{"formula": "hexagonal close-packed Pd", "lab value": "Pd (Fm-3m): shear modulus 43 GPa (polycrystal, coarse-grained, fully dense), Young's modulus 113 GPa (291 K); Pd (fcc, Fm-3m): Poisson's ratio 0.39 (298 K, annealed), longitudinal speed of sound 4540 m/s (293 K), transverse speed of sound 1900 m/s", "xc": "SevenNet-0 (machine-learned potential)", "shear modulus (Hill average) [GPa]": 43.69, "Young's modulus (Hill average) [GPa]": 120.3, "energy relative to the fcc structure [meV/atom]": -1.20, "Poisson's ratio (Hill average)": 0.377, "longitudinal speed of sound in a polycrystal [km/s]": 4.398, "transverse speed of sound in a polycrystal [km/s]": 1.956}
{"formula": "fluorite-type NbH2", "sg": "#225", "xc": "PET-OMat-S (machine-learned potential)", "shear modulus (Hill average) [GPa]": 74.37, "Young's modulus (Hill average) [GPa]": 197.7, "elastic constant C11 [GPa]": 272.6, "elastic constant C12 [GPa]": 153.2, "elastic constant C44 [GPa]": 86.12, "Poisson's ratio (Hill average)": 0.329}
{"formula": "MnFeNi", "sg": "Fmm2", "lab value": "MnFeNi (alloy, Fm-3m): shear modulus 76.1 GPa (293 K)", "xc": "MEAM (force field)", "shear modulus (Hill average) [GPa]": 53.76, "Young's modulus (Hill average) [GPa]": 145.2, "Poisson's ratio (Hill average)": 0.350, "longitudinal speed of sound in a polycrystal [km/s]": 5.406, "transverse speed of sound in a polycrystal [km/s]": 2.598, "elastic Debye temperature [K]": 382.2}
{"formula": "CdF2", "sg": "#225", "case": "lattice fixed to that of HgF2", "lab value": "unstrained CdF2 (fluorite, Fm-3m): shear modulus 33.01 GPa (295 K, Hill average of single-crystal constants, ultrasonic pulse), C11 186 GPa (single crystal, 300 K, ultrasonic), C12 66.2 GPa (single crystal, 295 K), C44 21.75 GPa (single crystal, 300 K, ultrasonic), Poisson's ratio 0.36 (295 K, Hill average of single-crystal constants, ultrasonic pulse)", "xc": "MACE-MPA-0 (machine-learned potential)", "shear modulus (Hill average) [GPa]": 11.18, "Young's modulus (Hill average) [GPa]": 31.49, "elastic constant C11 [GPa]": 119.0, "elastic constant C12 [GPa]": 25.72, "elastic constant C44 [GPa]": 1.66, "Poisson's ratio (Hill average)": 0.408}
{"formula": "LiCuIn2S4", "sg": "#82", "xc": "PET-OMAD-S (machine-learned potential)", "shear modulus (Hill average) [GPa]": 19.92, "Young's modulus (Hill average) [GPa]": 53.18, "elastic constant C11 [GPa]": 67.60, "elastic constant C12 [GPa]": 44.79, "elastic constant C13 [GPa]": 46.59, "elastic constant C33 [GPa]": 71.59}
{"formula": "Cd2AsCl", "sg": "#156", "xc": "PET-OMAD-S+D3(BJ) (machine-learned potential)", "shear modulus (Hill average) [GPa]": 7.83, "Young's modulus (Hill average) [GPa]": 21.66, "elastic constant C11 [GPa]": 67.38, "elastic constant C12 [GPa]": 50.24, "elastic constant C13 [GPa]": 19.97, "elastic constant C33 [GPa]": 24.67}
{"formula": "Sc2AlGaN4", "sg": "#2", "case": "P-1-type order, 80% pairs of dissimilar atoms", "xc": "PET-OMat-S (machine-learned potential)", "shear modulus (Hill average) [GPa]": 130.1, "Young's modulus (Hill average) [GPa]": 320.4, "highest zone-centre vibration of the computed cell [cm⁻¹]": 683.7, "energy relative to the Cm order [meV/atom]": 4.031, "Poisson's ratio (Hill average)": 0.232, "longitudinal speed of sound in a polycrystal [km/s]": 8.781}
{"formula": "RuCoAl2", "sg": "I41/amd", "xc": "MACE-MPA-0 (machine-learned potential)", "shear modulus (Hill average) [GPa]": 116.6, "Young's modulus (Hill average) [GPa]": 289.4, "highest zone-centre vibration of the computed cell [cm⁻¹]": 382.1, "energy relative to the P4/mmm order with 33% unlike pairs [meV/atom]": -4.199, "Poisson's ratio (Hill average)": 0.241, "longitudinal speed of sound in a polycrystal [km/s]": 6.990}
{"formula": "Sc2InYN4", "sg": "#10", "xc": "PET-OMat-S (machine-learned potential)", "shear modulus (Hill average) [GPa]": 109.9, "Young's modulus (Hill average) [GPa]": 272.1}
{"formula": "rock-salt InN", "sg": "#225", "case": "lattice fixed to that of ScN", "xc": "GGA-PBEsol", "shear modulus (Hill average) [GPa]": 143.0, "Young's modulus (Hill average) [GPa]": 370.4, "elastic constant C11 [GPa]": 505.2, "elastic constant C12 [GPa]": 199.0, "elastic constant C44 [GPa]": 136.6}
{"formula": "In4TeSe2S", "sg": "#156", "xc": "MACE-MPA-0+D3(BJ) (machine-learned potential)", "shear modulus (Hill average) [GPa]": 12.51, "Young's modulus (Hill average) [GPa]": 32.77, "elastic constant C11 [GPa]": 58.25, "elastic constant C12 [GPa]": 21.45, "elastic constant C13 [GPa]": 14.49, "elastic constant C33 [GPa]": 45.02}
{"formula": "Ta6TiSiC4", "sg": "P-6m2", "xc": "MACE-MPA-0 (machine-learned potential)", "shear modulus (Hill average) [GPa]": 102.2, "Young's modulus (Hill average) [GPa]": 271.6, "elastic constant C11 [GPa]": 423.1, "elastic constant C12 [GPa]": 189.9, "elastic constant C13 [GPa]": 194.7, "elastic constant C33 [GPa]": 371.9}
{"formula": "RuSe2", "sg": "Pnnm", "xc": "PET-MAD-S 1.6 (machine-learned potential)", "shear modulus (Hill average) [GPa]": 91.04, "Young's modulus (Hill average) [GPa]": 223.2}
{"formula": "Cd2AsI", "sg": "#160", "case": "lattice fixed to that of Cd2AsBr", "xc": "PBE+D3(BJ)", "remark": "doubtful", "shear modulus (Hill average) [GPa]": 7.63, "Young's modulus (Hill average) [GPa]": 21.13, "elastic constant C11 [GPa]": 61.61, "elastic constant C12 [GPa]": 42.08, "elastic constant C13 [GPa]": 10.99, "elastic constant C33 [GPa]": 40.86}
{"formula": "Cd3Hg2S3Se2", "sg": "#160", "xc": "GGA-PBE", "shear modulus (Hill average) [GPa]": 15.52, "Young's modulus (Hill average) [GPa]": 42.05, "elastic constant C11 [GPa]": 74.04, "elastic constant C12 [GPa]": 37.74, "elastic constant C13 [GPa]": 32.95, "elastic constant C33 [GPa]": 79.79}
{"formula": "ZrTi3N4", "sg": "#221", "xc": "MACE-MPA-0 (machine-learned potential)", "shear modulus (Hill average) [GPa]": 133.5, "Young's modulus (Hill average) [GPa]": 339.6, "elastic constant C11 [GPa]": 496.6, "elastic constant C12 [GPa]": 123.2, "elastic constant C44 [GPa]": 106.4, "Poisson's ratio (Hill average)": 0.272}
{"formula": "In4Te5O", "sg": "#8", "xc": "GGA-PBEsol", "shear modulus (Hill average) [GPa]": 10.55, "Young's modulus (Hill average) [GPa]": 26.71, "Poisson's ratio (Hill average)": 0.266, "longitudinal speed of sound in a polycrystal [km/s]": 2.460, "transverse speed of sound in a polycrystal [km/s]": 1.388}
{"formula": "Cd2SSe", "sg": "#156", "xc": "r²SCAN", "shear modulus (Hill average) [GPa]": 15.69, "Young's modulus (Hill average) [GPa]": 42.99, "elastic constant C11 [GPa]": 77.11, "elastic constant C12 [GPa]": 46.70, "elastic constant C13 [GPa]": 40.41}
{"formula": "InAl2Bi3", "sg": "#156", "xc": "GGA-PBE", "shear modulus (Hill average) [GPa]": 18.49, "Young's modulus (Hill average) [GPa]": 47.40, "elastic constant C11 [GPa]": 62.77, "elastic constant C12 [GPa]": 24.29, "elastic constant C13 [GPa]": 20.69, "elastic constant C33 [GPa]": 68.57}
{"formula": "Mg3Sb2", "sg": "P-3m1", "lab value": "shear modulus 15.7 GPa (resonant ultrasound spectroscopy), Young's modulus 41 GPa (approximate value)", "xc": "GGA-PBEsol", "shear modulus (Hill average) [GPa]": 19.33, "Young's modulus (Hill average) [GPa]": 50.67, "elastic constant C11 [GPa]": 76.46, "elastic constant C12 [GPa]": 40.77, "elastic constant C13 [GPa]": 23.20, "elastic constant C33 [GPa]": 76.27}
{"formula": "hcp Cu", "sg": "#194", "lab value": "Cu (Fm-3m): shear modulus 48.3 GPa (293 K, isotropic aggregate); Cu (fcc, Fm-3m): Young's modulus 130 GPa", "xc": "GFN1-xTB (tight binding)", "shear modulus (Hill average) [GPa]": 18.52, "Young's modulus (Hill average) [GPa]": 51.24, "elastic constant C11 [GPa]": 99.51, "elastic constant C12 [GPa]": 63.93, "elastic constant C13 [GPa]": 55.19, "elastic constant C33 [GPa]": 109.2}
{"formula": "BaCl2", "sg": "Fm-3m", "case": "on the lattice of SrCl2", "xc": "SevenNet-0 (machine-learned potential)", "shear modulus (Hill average) [GPa]": 12.75, "Young's modulus (Hill average) [GPa]": 35.69, "elastic constant C11 [GPa]": 81.49, "elastic constant C12 [GPa]": 48.24, "elastic constant C44 [GPa]": 10.66, "Poisson's ratio (Hill average)": 0.400}
{"formula": "K2MgO2", "sg": "Immm", "xc": "GGA-PBEsol", "shear modulus (Hill average) [GPa]": 12.56, "Young's modulus (Hill average) [GPa]": 34.37, "Poisson's ratio (Hill average)": 0.368, "longitudinal speed of sound in a polycrystal [km/s]": 4.916, "transverse speed of sound in a polycrystal [km/s]": 2.245}
{"formula": "LiBS2", "sg": "#122", "xc": "MACE-MPA-0 (machine-learned potential)", "shear modulus (Hill average) [GPa]": 39.09, "Young's modulus (Hill average) [GPa]": 100.8, "elastic constant C11 [GPa]": 140.9, "elastic constant C12 [GPa]": 44.38, "elastic constant C13 [GPa]": 63.54, "elastic constant C33 [GPa]": 97.51}